Computed values

At the HSE06 hybrid DFT level, (P4S4)(NH3)2 [P1] shows a calculated band gap of 3.22 eV.

At the a learned potential, which relaxed it where DFT didn't level, Cs3Ti4O2Te4 [I4/mmm] shows a volume, as a learned potential alone relaxes it of 28.54 Å³ per atom, a formation energy, as a learned potential alone relaxes it of -1.516 eV per atom and an energy above rivals, as a learned potential alone relaxes it of 72 meV per atom.

According to G0W0 from r²SCAN, cubic SnRb2Br6 has a calculated excess of the least direct gap over the band gap by G0W0, before the exciton of 0.00 eV.

At the r²SCAN+rVV10 level, Ca3Al2Ir2O12 [P1] shows a volume of 10.9 Å³/atom.

According to r²SCAN+U, Tl3CoO6 [Cmc21] has a volume of 13.5 Å³/atom.

At the PBE+U level, Mn2F5 [C2/c, No. 15] shows a density of 2.59 g/cm³. Experiment gives Mn2F5 (phase not stated) a density of 3.93 g/cm³ (powder, X-ray density from the cell, X-ray diffraction).

At the r2SCAN meta-GGA level, CuNa4O4 [I4/m, No. 87] shows a formation energy of -1.20 eV/atom.

According to r²SCANh, ZrHfSr2O6 [Fm-3m, No. 225] has a magnetic moment of 0.00 μB/atom.

According to r2SCAN meta-GGA, CeB2C2 [I4/mcm] (remark: the magnetic order is undecided) has a largest atomic moment of 0.87 μB, a magnetisation of 0.21 T, a size of the spin polarisation at Fermi level of 57 % and a lead of parallel spins over the best other order of 1 meV per magnetic atom. Experimentally, CeB2C2 (P4/mbm) has an ordered moment of 1.5 μB (for Ce, 4.7 K, neutron powder diffraction).

At the DFT (PBE) level, Heusler AlZrCu2 [Fm-3m, No. 225] shows a volume of 15.3 Å³/atom.

According to r2SCAN meta-GGA, NbGaO4 [I41md, No. 109] has a shear modulus of 97.4 GPa and a Young's modulus of 255 GPa.

At the PET-MAD corrected by r²SCAN, by classical dynamics at 300 K level, GaLiSi2O6 [C2, No. 5] (temperature: 1200) shows a linear thermal expansion at 300 K in dynamics under a potential corrected by DFT of 0.9 10⁻⁶/K.

At the PBEsol+DMFT at 600 K with no U on the anions and a fixed double counting level, Co2TeO6 [P312, No. 149] (double counting: fixed, kelvin: 600) shows a magnetic ions' share of the states at the poorer edge of the gap by DMFT, taken as 0 if there is no gap or a wide band sets it of 0.0 %.

At the DFT (PBE) level, RuLaLiH6 [F-43m, No. 216] shows a magnetic moment of 0.00 μB/atom.

According to PBEsol+DMFT at 600 K, paramagnetic, NiPSe3 [C2/m, No. 12] has a largest instantaneous local moment along one axis by DMFT of 1.84 μB, a paramagnet's largest lasting local moment along one axis by DMFT of 1.8 μB and a gap of the paramagnet by DMFT of 1.6 eV. Experimentally, NiPSe3 (C2/m) has an optical gap of 1.2 eV.

According to HSEsol, ZnRb2Cs2P2 [R-3m, No. 166] has a magnetic moment of 0.00 μB/atom.